{"formula": "rhombohedral AgHTa2O6", "sg": "R3", "xc": "DFT-PBE", "directional harmonic mean hole mass ⟨1/m_h*⟩⁻¹ [mₑ]": 3.010}
{"formula": "orthorhombic CoNi3Si8", "sg": "Pmmm", "case": "+1.5% (001) biaxial strain", "xc": "DFT (r2SCAN)", "density of states within about 0.4 eV of the Fermi energy [states/eV per atom]": 0.174, "avg. in-plane stress (+ = tension) [GPa]": 5.037}
{"formula": "trigonal MgSiSb2", "sg": "P3m1", "xc": "DFT-PBEsol", "mean atomic volume [Å³/atom]": 30}
{"formula": "ZrSeTe", "case": "two-dimensional structure", "xc": "DFT-PBE", "remark": "doubtful", "electron affinity χ [eV]": 5.3}
{"formula": "hexagonal ZrVS4", "sg": "P-6m2", "case": "-0.5% (0001) biaxial strain", "xc": "DFT (LDA)", "total magnetic moment per atom [μB/atom]": 0.1}
{"formula": "rhombohedral BaTiO3", "case": "biaxially strained by +3% in the (0001) plane, cell otherwise fixed", "xc": "DFT-PBE", "mean nearest-neighbour distance [angstrom]": 2.053, "smallest first-neighbour distance of oxygen [angstrom]": 1.861, "distance from oxygen to the furthest atom in its first coordination sphere [angstrom]": 1.861}
{"formula": "delafossite PdCoO2", "sg": "R-3m", "case": "-4.5% uniaxial strain along [1-100]", "xc": "CHGNet 0.3.0 (machine-learned potential)", "energy difference ΔE with respect to the unstrained lattice [meV/atom]": 6.710, "tension-positive uniaxial stress [GPa]": -4.598}
{"formula": "orthorhombic CoAs", "sg": "Pnma", "xc": "SevenNet-l3i5 (machine-learned potential)", "mean atomic volume [Å³/atom]": 13, "lab value": "volume = 13.52 Å³/atom (diffraction)"}
{"formula": "hexagonal NdCoAuSi3", "sg": "P-6m2", "xc": "MACE-MPA-0 (machine-learned potential)", "remark": "not the ground state", "elastic stiffness coefficient c11 [GPa]": 78.77, "elastic stiffness coefficient c12 [GPa]": 155.3, "elastic stiffness coefficient c13 [GPa]": 83.65, "elastic stiffness coefficient c33 [GPa]": 241.8, "elastic stiffness coefficient c44 [GPa]": 12.97}
{"formula": "tetragonal Mn2Fe2CoNi3", "sg": "P4mm", "case": "biaxially strained by +3% in the (001) plane, cell otherwise fixed", "xc": "PET-OMat-S (machine-learned potential)", "energy difference ΔE with respect to the unstrained lattice [meV/atom]": 12.43, "avg. in-plane stress (+ = tension) [GPa]": 4.247}
{"formula": "trigonal ZrAlN2", "sg": "P-3m1", "xc": "DFT-PBE", "formation energy from the elements [eV atom⁻¹]": -1.1}
{"formula": "orthorhombic AuFeOTe", "sg": "Cmme", "case": "-2.25% (001) biaxial strain", "xc": "DFT-PBE", "distance from tellurium to the furthest atom in its first coordination sphere [angstrom]": 2.897, "(001) out-of-plane strain [%]": 1.274}
{"formula": "tetragonal ordered CaZr0.5Ti0.5O3", "sg": "P4/mmm", "xc": "DFT-PBEsol", "formation energy from the elements [eV atom⁻¹]": -3.2}
{"formula": "In3Ga3S2Se4", "sg": "Cm", "case": "-3% uniaxial strain along [100], other dimensions held", "xc": "rev-vdW-DF2", "calculated E_g [eV]": 0.4}
{"formula": "orthorhombic TiTaCo3Al3", "sg": "Pmm2", "case": "at 6 gigapascals", "xc": "EAM (force field)", "remark": "doubtful: it relaxed to a cell whose proportions differ from the given one's by over 8%", "mean atomic volume [Å³/atom]": 14}
{"formula": "rock salt TiC", "xc": "DFT-PBEsol", "elastic stiffness coefficient c44 [GPa]": 169.9, "isotropic Poisson ratio (VRH)": 0.218, "v_L (polycrystal) [km/s]": 10.19, "S-wave velocity of the polycrystalline material [km/s]": 6.121, "elastic Debye temperature θ_D [K]": 938.2, "lab value": "C44 = 180.9 GPa (single crystal, 298 K), Poisson's ratio = 0.187, longitudinal speed of sound = 10.09 km/s (ceramic, 96% dense, pulse-echo ultrasonic), transverse speed of sound = 6.1 km/s (ceramic, 96% dense, pulse-echo ultrasonic), Debye temperature = 935 K (300 K)"}